First-principles data

- ordered Cd0.5Zn0.5O (space group P3m1, #156), (0001) in-plane biaxial strain of -2.4%: GGA-PBEsol cell volume per atom 14 Å³/atom
- Sr2HfGeO6 (space group Fm-3m, #225): GGA-PBEsol cell volume per atom 12 Å³/atom
- R8 elemental silicon: Tersoff (force field) cell volume per atom 18 Å³/atom [experiment: Si (Fd-3m): volume 20.02 Å³/atom (diffraction)]
- β-InSe (space group P63/mmc), -3% biaxial strain in the (0001) plane: PBE+D3(BJ) cell volume per atom 28 Å³/atom